WSi3C4 (No. 42)
functional: GGA-PBEsol
volume: 11.2 Å³/atom

TiIrCoSi (No. 216)
functional: GGA-PBEsol
remark: not the ground state
volume: 12.8 Å³/atom

TaNb2W3 (No. 123)
functional: r2SCAN meta-GGA
volume: 16.8 Å³/atom

WMo2Ga (No. 131)
functional: GGA-PBEsol
volume: 14.9 Å³/atom

W3TaMo2Al2 (Pmm2)
functional: MS1
volume: 15.5 Å³/atom

FeIr2Pd (R3m)
functional: r2SCAN meta-GGA
remark: doubtful
volume: 13.9 Å³/atom

PbSbO2Cl (No. 63)
functional: HSE06 hybrid DFT
volume: 19.1 Å³/atom
observed: volume = 18.69 Å³/atom (diffraction)

Zr3Ti3SiAs2 (No. 189)
functional: r2SCAN meta-GGA
volume: 17.6 Å³/atom

SrCaY4O8 (No. 216)
functional: r2SCAN meta-GGA
volume: 16.3 Å³/atom

NiCu2Si (No. 69)
functional: r2SCAN meta-GGA
volume: 11.1 Å³/atom

B20 PtAl (No. 198)
functional: SevenNet-0 (machine-learned potential)
volume: 14.9 Å³/atom

NbIr5 (No. 10)
functional: MACE-MPA-0 (machine-learned potential)
volume: 15.0 Å³/atom

Ga5NAs4 (No. 44)
functional: PET-OMAD-S (machine-learned potential)
volume: 19.9 Å³/atom

SrMg2Rh (No. 63)
functional: PET-OMAD-S (machine-learned potential)
volume: 23.7 Å³/atom

CuAgCdSiS2Te2 (No. 5)
functional: PET-OMAD-S+D3(BJ) (machine-learned potential)
volume: 23.3 Å³/atom

NaIrS2 (No. 164)
functional: PET-OMat-S+D3(BJ) (machine-learned potential)
volume: 17.6 Å³/atom